Simulation summary

Experimentally, SrF2 (Fm-3m) has a static permittivity of 6.5 (fluorite, 298 K). We ran GGA-PBEsol on cubic strontium fluoride [Fm-3m] and found that its εs is 7.1. When TaMoN2 [P-3m1] is calculated with GGA-PBEsol, the electronic density of states near the Fermi level (within about 0.2 eV) is 0.385 states/eV per atom. When undoped Ta2O5 (phase not stated) is measured, the band gap is 4.0 eV. We ran HSEsol on Zr_{Ta} in tantalum pentoxide [Cmmm] (25% Zr substitution) and found that its calculated largest gap near EF is 2.739 eV, its calculated occupied-unoccupied gap is 0.372 eV and its largest on-site spin moment is 0.287 Bohr magnetons. In the lab, HgGa2Se4 (I-4) shows a band gap of 1.8 eV (powder, 295 K, diffuse reflectance). We ran HSE on defect chalcopyrite HgGa2Se4 [I-4] and found that its calculated largest gap near EF is 1.726 eV and its calculated occupied-unoccupied gap is 1.726 eV. When a (100)-oriented orthorhombic perovskite yttrium scandate surface (8.6 Å thin film) is calculated with GGA-PBE, the conduction band minimum below the vacuum level is 2.53 eV. We ran r²SCAN on a (11-20)-oriented rhombohedral perovskite cesium germanium chloride surface (7.7 Å thin film) and found that its conduction band minimum below the vacuum level is 2.46 eV. When Bi_{Te} (site 4 of 5) in In2Sb2SeTe5 [Cm] (10% Bi substitution) is calculated with r²SCAN+D3(BJ), the electronic density of states near the Fermi level (within about 0.4 eV) is 0.300 states/eV per atom. When Al_{Sn} in CdSnSb2 [R3m] (site fraction 1/7) is calculated with r²SCAN (remark: doubtful: it includes the strain energy of another functional's geometry), the substitutional energy is -0.32 eV. When neutral V_{Al} in InAlN2 [P3m1] (+1.6% biaxial strain in the (0001) plane of the ordered structure, 36-atom supercell) is calculated with GGA-PBEsol (remark: doubtful), the largest on-site spin moment is 0.441 Bohr magnetons. When Al_{Fe} (site 1 of 2) in MnFe2Ni5 [Cmmm] (12.5% Al substitution) is calculated with GGA-PBEsol, the electronic density of states near the Fermi level (within about 0.4 eV) is 0.994 states/eV per atom, the near-EF spin polarization is -19.31 %, the total spin magnetic moment of the cell is 40.75 Bohr magnetons and the largest on-site spin moment is 2.833 Bohr magnetons. When WMoB [P3m1] is calculated with BLYP, the electronic density of states near the Fermi level (within about 0.4 eV) is 0.412 states/eV per atom. When a (001)-oriented orthorhombic barium hydride surface (7.8 Å thin film) is calculated with PBEsol+D3(BJ), the E_vac − E_VBM is 3.67 eV. When B_{C} in 3C-silicon carbide [F-43m] (site fraction 1/27) is calculated with mBJ, the total spin magnetic moment of the cell is 1 Bohr magnetons and the largest on-site spin moment is 0.211 Bohr magnetons. As measured, Mo0.25W0.75S2 (alloy, P63/mmc) has a band gap of 2.27 eV (1 layer, 300 K, scanning tunnelling spectroscopy). We ran r²SCAN+D3(BJ) on W3MoS8 [P-6m2] and found that its calculated largest gap near EF is 0.933 eV and its calculated occupied-unoccupied gap is 0.933 eV. We ran GGA-PBEsol on a (11-20)-oriented strontium disilicide surface [R-3m] (5.8 Å thin film) (remark: doubtful) and found that its electronic density of states near the Fermi level (within about 0.2 eV) is 0.075 states/eV per atom. When a (010)-oriented TiPdSi2 surface [Pmn21] (11.4 Å thin film) is calculated with r²SCAN, the work function is 4.62 eV.